First-principles data

[DFT-LDA] In2PSb in P3m1, +1% uniaxial strain parallel to [0001] (remark: without LO-TO splitting): ω_max(Γ) = 298 1/cm
[r2SCAN meta-GGA] Ca2WTeO8 in I-4, -2% biaxial strain in the (100) plane: unit cell dimension c = 11.13 angstrom, D_calc = 5.613 g/cm³, mean nearest-neighbour distance = 1.913 angstrom, minimum first-shell distance around O = 1.793 angstrom, first-shell O bond distance (max.) = 1.834 angstrom, strain along the (100) plane normal = 1.948 %
[r2SCAN meta-GGA] AuBr in Fm-3m: electronic DOS in a window of about ±0.2 eV centered on the Fermi energy = 0.385 states/eV per atom, average v_F = 3.674 10⁵ m/s, single-crystal elastic constant C11 = 47.34 GPa, single-crystal elastic constant C12 = 60.05 GPa, single-crystal elastic constant C44 = 3.09 GPa
[r2SCAN meta-GGA] Hg3Zn3S5Te in P3m1 (remark: doubtful): formation energy from the elements = -0.5 eV atom⁻¹
[DFT (PBE)] fluoroperovskite CsCaF3 (remark: without LO-TO splitting): ω_max(Γ) = 325 1/cm
[DFT (PBE)] CoZnTe2 in R3m, -1.5% uniaxial strain parallel to [1-100]: net spin moment = 0.5 μ_B/atom
[DFT (PBEsol)] cubic perovskite SrSnO3 (remark: doubtful): lowest zone-centre optic mode frequency (negative when imaginary) = 60.65 1/cm
[DFT-LDA] TiO2 in P6_222, at 6 gigapascals: mean atomic volume = 18 Å³/atom; vs experimental value: TiO2 (P42/mnm) at ambient pressure: volume 10.41 Å³/atom (diffraction)
[DFT (PBEsol)] InAl4N5 in R-3m, -0.75% biaxial strain in the (0001) plane (remark: without LO-TO splitting): ω_max(Γ) = 798 1/cm
[HSE06 hybrid DFT] half-Heusler ScPtSb in F-43m: calculated smallest direct gap = 1.655 eV
[DFT (PBE)] zinc blende WC: lattice parameter along the a axis = 4.703 angstrom, D_calc = 12.51 g/cm³, mean nearest-neighbour distance = 2.036 angstrom; vs experimental value: WC (hexagonal, P-6m2): density 15630 kg/m³
[PET-OMat-S (machine-learned potential)] Tl2MnCoCl6 in P-3m1: single-crystal elastic constant C11 = 24.00 GPa, single-crystal elastic constant C12 = 10.88 GPa, single-crystal elastic constant C13 = 3.80 GPa, single-crystal elastic constant C33 = 39.17 GPa, single-crystal elastic constant C44 = -2.03 GPa